Computed values

crystal & space group & functional & remark & result & experimental value \\
\hline
C$_{26}$H$_{48}$Cl$_{2}$P$_{2}$Pd & #1 & r2SCAN+rVV10 & - & pressure coefficient of the band gap dE_g/dP 36.9 meV/GPa; theoretical volume deformation potential of the band gap a$_{V}$ -0.45 eV; theoretical direct-gap volume deformation potential a$_{V}$ -0.71 eV; bulk modulus (K) 12.3 GPa & - \\
lanthanum scandate & #194 & r2SCAN & - & pressure coefficient of the band gap dE_g/dP 7.5 meV/GPa; theoretical volume deformation potential of the band gap a$_{V}$ -1.11 eV; theoretical direct-gap volume deformation potential a$_{V}$ -2.06 eV; bulk modulus (K) 148 GPa & - \\
C$_{10}$H$_{10}$CoN$_{4}$O$_{4}$ & #14 & r2SCAN+rVV10 & - & pressure coefficient of the band gap dE_g/dP -18.4 meV/GPa; theoretical volume deformation potential of the band gap a$_{V}$ 0.55 eV; theoretical direct-gap volume deformation potential a$_{V}$ 0.44 eV; log-log slope of magnetic moment versus volume 0.00; bulk modulus (K) 30.1 GPa & - \\
CrVO4-type InPO4 & Cmcm & r2SCAN & - & pressure coefficient of the band gap dE_g/dP 54.9 meV/GPa; theoretical volume deformation potential of the band gap a$_{V}$ -5.18 eV; theoretical direct-gap volume deformation potential a$_{V}$ -5.97 eV; bulk modulus (K) 94.3 GPa & bulk modulus = 97 GPa (powder, synchrotron XRD in a diamond anvil cell) \\
C$_{9}$H$_{11}$Cu$_{2}$N$_{15}$ & #2 & r2SCAN+rVV10 & - & pressure coefficient of the band gap dE_g/dP -2.3 meV/GPa; theoretical volume deformation potential of the band gap a$_{V}$ 0.04 eV; theoretical direct-gap volume deformation potential a$_{V}$ 0.02 eV; log-log slope of magnetic moment versus volume -0.05; bulk modulus (K) 15.4 GPa & - \\
Hg$_{3}$(AsO$_{4}$)Br & #198 & r2SCAN & - & pressure coefficient of the band gap dE_g/dP 37.2 meV/GPa; theoretical volume deformation potential of the band gap a$_{V}$ -2.26 eV; theoretical direct-gap volume deformation potential a$_{V}$ -2.33 eV; bulk modulus (K) 60.7 GPa & - \\
CrGeWO$_{6}$ & #102 & r2SCAN+U & - & pressure coefficient of the band gap dE_g/dP 2.6 meV/GPa; theoretical volume deformation potential of the band gap a$_{V}$ -0.67 eV; log-log slope of magnetic moment versus volume 0.26; bulk modulus (K) 253 GPa & - \\
rhombohedral lanthanum gallate & - & r2SCAN & - & pressure coefficient of the band gap dE_g/dP 61.4 meV/GPa; theoretical volume deformation potential of the band gap a$_{V}$ -11.5 eV; theoretical direct-gap volume deformation potential a$_{V}$ -12.1 eV; bulk modulus (K) 187 GPa & LaGaO3 (Pnma): bulk modulus = 165 GPa (second-order Birch-Murnaghan fit to published V-P data) \\
BiMgGaS$_{4}$ & #74 & r2SCAN & - & pressure coefficient of the band gap dE_g/dP 12.9 meV/GPa; theoretical volume deformation potential of the band gap a$_{V}$ -0.94 eV; theoretical direct-gap volume deformation potential a$_{V}$ -3.30 eV; bulk modulus (K) 72.6 GPa & - \\
Sm$_{2}$O$_{2}$Te & #139 & r2SCAN & 4f levels left out & pressure coefficient of the band gap dE_g/dP 23.6 meV/GPa; theoretical volume deformation potential of the band gap a$_{V}$ -1.91 eV; bulk modulus (K) 81.0 GPa & - \\
C$_{9}$H$_{7}$I$_{2}$Mo & #2 & r2SCAN+rVV10 & - & pressure coefficient of the band gap dE_g/dP -62.3 meV/GPa; theoretical volume deformation potential of the band gap a$_{V}$ 0.66 eV; theoretical direct-gap volume deformation potential a$_{V}$ 0.19 eV; bulk modulus (K) 10.5 GPa & - \\
RbYTe2 & P63/mmc & r2SCAN+rVV10 & - & pressure coefficient of the band gap dE_g/dP -74.7 meV/GPa; theoretical volume deformation potential of the band gap a$_{V}$ 2.36 eV; theoretical direct-gap volume deformation potential a$_{V}$ 0.19 eV; bulk modulus (K) 31.6 GPa & - \\
TiSnO$_{4}$ & #119 & r2SCAN & - & pressure coefficient of the band gap dE_g/dP 8.9 meV/GPa; theoretical volume deformation potential of the band gap a$_{V}$ -1.65 eV; theoretical direct-gap volume deformation potential a$_{V}$ -3.27 eV; bulk modulus (K) 185 GPa & - \\
K$_{3}$NaFeCl$_{6}$ & #12 & r2SCAN+U+rVV10 & - & pressure coefficient of the band gap dE_g/dP -17.2 meV/GPa; theoretical volume deformation potential of the band gap a$_{V}$ 0.30 eV; theoretical direct-gap volume deformation potential a$_{V}$ 0.27 eV; log-log slope of magnetic moment versus volume 0.01; bulk modulus (K) 17.4 GPa & - \\
Rb2K2RuO4 & C2/m & r2SCAN & - & pressure coefficient of the band gap dE_g/dP 9.6 meV/GPa; theoretical volume deformation potential of the band gap a$_{V}$ -0.30 eV; theoretical direct-gap volume deformation potential a$_{V}$ -0.54 eV; log-log slope of magnetic moment versus volume 0.09; bulk modulus (K) 31.4 GPa & - \\
PbO & Cmce & r2SCAN+rVV10 & - & pressure coefficient of the band gap dE_g/dP -57.9 meV/GPa; theoretical volume deformation potential of the band gap a$_{V}$ 1.67 eV; theoretical direct-gap volume deformation potential a$_{V}$ 2.80 eV; bulk modulus (K) 28.8 GPa & PbO (phase not stated): bulk modulus = 23.1 GPa \\
CsAgCdTe2 & I-4m2 & r2SCAN+rVV10 & - & pressure coefficient of the band gap dE_g/dP 82.3 meV/GPa; theoretical volume deformation potential of the band gap a$_{V}$ -2.08 eV; theoretical direct-gap volume deformation potential a$_{V}$ -2.08 eV; bulk modulus (K) 25.2 GPa & - \\
ScSnMoO$_{6}$ & #102 & r2SCAN+U & - & pressure coefficient of the band gap dE_g/dP 1.0 meV/GPa; theoretical volume deformation potential of the band gap a$_{V}$ -0.21 eV; theoretical direct-gap volume deformation potential a$_{V}$ -0.31 eV; log-log slope of magnetic moment versus volume 0.46; bulk modulus (K) 212 GPa & - \\
MgIn$_{2}$CrF$_{6}$ & #139 & r2SCAN+U & - & pressure coefficient of the band gap dE_g/dP -29.4 meV/GPa; theoretical volume deformation potential of the band gap a$_{V}$ 2.19 eV; theoretical direct-gap volume deformation potential a$_{V}$ 2.19 eV; log-log slope of magnetic moment versus volume 0.01; bulk modulus (K) 74.6 GPa & - \\
K$_{2}$CuTaS$_{4}$ & #70 & r2SCAN+rVV10 & - & pressure coefficient of the band gap dE_g/dP -7.3 meV/GPa; theoretical volume deformation potential of the band gap a$_{V}$ 0.17 eV; theoretical direct-gap volume deformation potential a$_{V}$ -0.13 eV; bulk modulus (K) 22.9 GPa & - \\
Li$_{2}$CrTc$_{3}$O$_{8}$ & #160 & r2SCAN+U & - & pressure coefficient of the band gap dE_g/dP -3.9 meV/GPa; theoretical volume deformation potential of the band gap a$_{V}$ 0.64 eV; theoretical direct-gap volume deformation potential a$_{V}$ 0.39 eV; log-log slope of magnetic moment versus volume 0.10; bulk modulus (K) 165 GPa & - \\
La$_{3}$Co$_{2}$ScO$_{9}$ & #164 & r2SCAN+U & - & pressure coefficient of the band gap dE_g/dP 5.5 meV/GPa; theoretical volume deformation potential of the band gap a$_{V}$ -1.08 eV; bulk modulus (K) 194 GPa & - \\
C$_{9}$H$_{15}$NO$_{2}$ & #1 & r2SCAN+rVV10 & - & pressure coefficient of the band gap dE_g/dP -69.9 meV/GPa; theoretical volume deformation potential of the band gap a$_{V}$ 0.81 eV; theoretical direct-gap volume deformation potential a$_{V}$ 0.78 eV; bulk modulus (K) 11.5 GPa & - \\
AgHg$_{2}$BSe$_{4}$ & #82 & r2SCAN+rVV10 & - & pressure coefficient of the band gap dE_g/dP 34.9 meV/GPa; theoretical volume deformation potential of the band gap a$_{V}$ -2.24 eV; theoretical direct-gap volume deformation potential a$_{V}$ -2.24 eV; bulk modulus (K) 64.4 GPa & - \\